First-principles data

1. Cu2ZnSiS2Te2 [Fmm2]: PBEsol shear modulus (Hill average) 29.12 GPa, Young's modulus (Hill average) 76.72 GPa, Poisson's ratio (Hill average) 0.317, longitudinal speed of sound in a polycrystal 4.569 km/s, transverse speed of sound in a polycrystal 2.364 km/s, elastic Debye temperature 283.3 K
2. HfNi5 [Cmmm], +3% biaxial strain in the (100) plane, other dimensions held: HISS density of states within about 0.2 eV of the Fermi level 0.351 states/eV per atom, energy relative to the unstrained cell 27.37 meV/atom, mean in-plane stress, positive in tension 11.47 GPa
3. Ca2LaN2 [C2/m]: HSE12s density of states within about 0.4 eV of the Fermi level 0.147 states/eV per atom
4. CsRbH2Te2 [Pm], on the lattice of CsRbH2Se2: PBEsol theoretical smallest direct gap 2.025 eV
5. Ti3N [R-3c]: MACE-MPA-0 (machine-learned potential) bulk modulus 140 GPa
6. Na2HgTe2 [I4/mmm]: r²SCAN+D3(BJ) (remark: doubtful) hole mass (harmonic mean over directions) 0.737 m_e
7. BaSrC2O6 [P21/m]: HSE06 highest zone-centre vibration of the computed cell 1559 cm⁻¹
8. CsRbHCl [R3m]: PET-OMat-S (machine-learned potential) volume 36 Å³/atom
9. ordered Sn0.5Ge0.1Si0.4 [Imm2]: LAK theoretical band gap 0.9 eV
10. Mn2Ga2S5 [P-3m1]: rVV10 (remark: not the ground state; without LO-TO splitting) highest zone-center phonon 368 cm-1 [experiment: highest zone-centre phonon = 432 cm⁻¹ (single crystal, Raman)]
11. Hf3SnO8 [I-42m]: PBEsol (remark: without LO-TO splitting) highest zone-center phonon 701 cm-1
12. AgAlSiS4 [I-4]: PET-OMAD-S (machine-learned potential) bulk modulus 42 GPa